First-principles data

## AlGa2N4Sc in No. 156, -3% isotropic strain within the (0001) plane
r²SCAN results
volume: 11 A^3/atom

## CsIO3 (cesium iodate) in No. 160, lattice fixed to that of RbIO3
DFT-LDA results
calculated minimum direct band gap: 1.283 eV
expt.: unstrained CsIO3 (R3m): band gap 4.2 eV (powder)

## CdMg2Se5Zn2 in No. 160
r²SCAN results
orientationally averaged effective hole mass (harmonic average): 0.488 m₀

## CaTiF6 (calcium hexafluorotitanate) in No. 225
HSEsol results
lowest zone-center optical phonon frequency (negative if imaginary): 24.50 cm⁻¹

## GeTiY in No. 129
HSE results
volume: 21 A^3/atom
expt.: volume 20.85 Å³/atom (diffraction)

## PtGe2 (platinum digermanide) in No. 58
SG4 results
calculated band gap Eg: 0.0 eV
expt.: band gap 0 eV (metallic, no gap)

## Ba2H7Re in No. 8, +1.6% isotropic strain within the (001) plane
r²SCAN results
longest center-to-vertex distance in the Re coordination polyhedron: 1.792 angstrom
strain along the (001) plane normal: -1.198 %

## F2O6P2Te in No. 147, +1% isotropic strain within the (0001) plane
HSE06+D3 results
lowest zone-center optical phonon frequency (negative if imaginary): 38.60 cm⁻¹

## As2S2Se in R-3m
r2SCAN+D3(BJ) results
lowest zone-center optical phonon frequency (negative if imaginary): -83.35 cm⁻¹

## BMg2OSc6 in No. 225
WC results
E_form: -0.7 eV atom⁻¹

## Cl4Cs2F2Se in No. 139, under uniaxial strain of +1.5% in the [110] direction
HSE results
calculated band gap Eg: 3.6 eV

## Hf2WN3 in Immm, on the lattice of Hf2CrN3
HSE results
calculated band gap Eg: 0.0 eV

## MoW3 in No. 71, biaxially strained by +2% in the (010) plane, cell otherwise fixed
SCAN+rVV10 results
calculated band gap Eg: 0.0 eV

## CMn2 in No. 140, lattice fixed to that of Mn2B
r²SCAN results
calculated band gap Eg: 0.0 eV

## rocksalt germanium carbide
r²SCAN results
volume: 10 A^3/atom

## CCa2I2N2 in No. 12
r²SCAN results
crystal density: 3.354 g/cm³
⟨dNN⟩: 2.132 angstrom
lattice constant a: 9.286 angstrom
length of lattice vector b: 4.130 angstrom
unit-cell edge length c: 9.704 angstrom
conventional-cell β: 95.67 degrees

## HfTi2 in No. 191
r²SCAN results
remark: doubtful: two programs disagree under PBEsol
electron-phonon interaction constant lambda: 0.426

## Rh3V in No. 221, under uniaxial strain of +1.5% in the [111] direction
r²SCAN results
lattice constant a: 3.786 angstrom
crystal density: 11.01 g/cm³
⟨dNN⟩: 2.661 angstrom
minimum distance from Rh to its nearest neighbors: 2.661 angstrom
longest center-to-vertex distance in the Rh coordination polyhedron: 2.693 angstrom
mean lateral strain ε_lat: -0.280 %
expt.: unstrained Rh3V (L1_2, Pm-3m): a = 3.795 Å

## RuCuZn2 in Fm-3m
r²SCAN results
D(E) averaged from about 0.2 eV below to about 0.2 eV above EF: 0.281 states/eV per atom
average band velocity magnitude at EF: 6.489 10⁵ m/s
isotropically averaged Drude plasma energy: 5.103 eV
⟨ρλ⟩ (orientational average): 13.64 10⁻¹⁶ Ω m²

## Co5Pd in No. 164, under an applied pressure of 10 GPa
MVS results
D(E) averaged from about 0.2 eV below to about 0.2 eV above EF: 0.959 states/eV per atom
spin polarisation of the electronic states near the Fermi level: -73.14 %
maximum site-projected spin moment: 1.935 μ_B

## Pd2Ta3Zn in No. 99, lattice fixed to that of Zr3Pd2Zn
r²SCAN results
D(E) averaged from about 0.2 eV below to about 0.2 eV above EF: 0.684 states/eV per atom
isotropically averaged Drude plasma energy: 3.534 eV
ωp (basal plane): 4.125 eV
bare c-axis plasma frequency ωp,c: 1.855 eV
⟨ρλ⟩ (orientational average): 16.61 10⁻¹⁶ Ω m²
ρλ figure of merit for basal-plane transport: 12.30 10⁻¹⁶ Ω m²

## CaSe5Zn4 in No. 119
PBEsol+D3(BJ)+U results
orientationally averaged effective hole mass (harmonic average): 0.797 m₀

## As3Be4K in No. 123
GAM results
volume: 18 A^3/atom

## PbSiSn2 in No. 156
HSE results
elastic stiffness constant C33: 101.0 GPa
elastic stiffness constant C44: 22.64 GPa
Poisson's ratio (Voigt–Reuss–Hill average): 0.260
polycrystalline longitudinal elastic wave velocity vl: 3.648 km s⁻¹
vt (polycrystal): 2.078 km s⁻¹
ΘD (elastic): 215.9 K